First-principles data

DFT (LDA) predicts that cubic ZrPtGe in No. 216 has an electron effective mass of 1.12 m₀.
PET-MAD-S 1.6 (machine-learned potential) gives Hf3Ru2 in P63/m a shear modulus (VRH average) of 31.24 GPa, an E_Hill of 87.34 GPa, a second-order elastic constant C11 of 176.1 GPa, a second-order elastic constant C12 of 129.1 GPa, a second-order elastic constant C13 of 114.2 GPa and a second-order elastic constant C33 of 221.0 GPa.
DFT-PBE predicts that cubic Pb2SnTiO6 in No. 225 has a computed Eg (direct) of 2.620 eV.
DFT-PBEsol gives orthorhombic Fe3CoPd4Ni4 in No. 25 an a of 3.623 angstrom, a lattice parameter b of 3.632 angstrom, a c of 11.10 angstrom, a ρ of 10.09 g/cm³, a mean NN distance of 2.551 angstrom and a minimum first-shell distance around Co of 2.547 angstrom.
rVV10 predicts that trigonal As3Ga3N4Sb2 in No. 156 (at 2 GPa) has a computed band gap of 0.00 eV.
CHGNet 0.3.0 (machine-learned potential) predicts that LaNi2Si in R-3m has an average volume per atom of 17.3 Å^3/atom. As measured, it has a volume of 17.63 Å³/atom (293 K, diffraction).
MACE-MPA-0 (machine-learned potential) predicts that monoclinic Ba2CdO3 in No. 15 has a lowest optical-branch frequency at the BZ center (negative for an imaginary mode) of 44.12 cm⁻¹.
DFT (LDA) predicts that cubic RuTi in No. 221 has a K0 of 248 GPa.
DFT (LDA) predicts that CuPb4Se4S4 in R3m (+2.4% biaxial strain in the (0001) plane) has a computed band gap of 0.00 eV.
DFT (r2SCAN) predicts that tetragonal CoRuAl2 in No. 123 (+3% uniaxial strain along [001], other dimensions held) has a DOS within ~0.2 eV of EF of 0.451 states/eV per atom and an average vF of 4.754 10⁵ m/s.
PBE+D3(BJ) gives monoclinic Li2C3 in No. 12 a C-site bond length averaged over the 2 nearest neighbours of 1.429 angstrom.
MACE-MPA-0 (machine-learned potential) predicts that rock-salt HfN in Fm-3m (+2.25% biaxial strain in the (001) plane) has a lowest optical-branch frequency at the BZ center (negative for an imaginary mode) of 360.4 cm⁻¹.
PET-OMAD-S (machine-learned potential) gives monoclinic AlSc4InN6 in No. 12 a shear modulus (VRH average) of 130.9 GPa, an E_Hill of 324.2 GPa, a ν_VRH of 0.238, a longitudinal sound velocity vl (polycrystalline) of 8.619 km/s, a transverse sound velocity vt of the polycrystalline aggregate of 5.051 km/s and a θD from elastic constants of 751.0 K.
optB88-vdW gives hexagonal Li3Sb in P63/mmc (remark: without LO-TO splitting) a highest-frequency Γ mode without LO–TO splitting of 420 cm⁻¹.
HSE06@PBE gives tetragonal Cd2MgMoO6 in No. 87 a computed band gap of 3.17 eV.
MACE-MPA-0 (machine-learned potential) gives tetragonal ordered PbZr0.5Ti0.5O3 in No. 123 an average volume per atom of 13.7 Å^3/atom.
LDA (VWN) gives CdCl2-type NiCl2 in No. 166 a total magnetic moment per atom of 0.67 μ_B/atom.
rev-vdW-DF2 gives monoclinic ordered Sn0.25Ge0.75Se in No. 6 (-0.75% biaxial strain in the (001) plane) a directionally averaged hole effective mass (harmonic mean) of 0.370 m₀, an E_strain of 0.881 meV/atom and a mean in-plane stress σ∥ (positive = tensile) of -0.698 GPa.
r2SCAN+D3(BJ) predicts that α-SnO (+2% biaxial strain in the (001) plane, other dimensions held) (remark: doubtful) has an E_strain of 7.681 meV/atom.
MACE-MPA-0 (machine-learned potential) predicts that α-NiS in P63/mmc (+1.2% biaxial strain in the (0001) plane) has an E_strain of 2.350 meV/atom and a mean in-plane stress σ∥ (positive = tensile) of 2.314 GPa.
DFT (r2SCAN) predicts that orthorhombic ordered TiSi0.75Ge0.25 in No. 65 (+2.4% shear strain between [010] and [001]) has a DOS within ~0.2 eV of EF of 0.492 states/eV per atom.
PET-OMat-S (machine-learned potential) predicts that LiFeZr2O6 in Pmm2 (at 8 GPa) has an average volume per atom of 12.0 Å^3/atom.
DFT (LDA) predicts that CsPtGe3 in I4mm has a formation energy per atom of -0.23 eV per atom.
SevenNet-l3i5 (machine-learned potential) gives antiperovskite Ti3AlN (+3% uniaxial strain along [110], other dimensions held) a lowest optical-branch frequency at the BZ center (negative for an imaginary mode) of 139.1 cm⁻¹.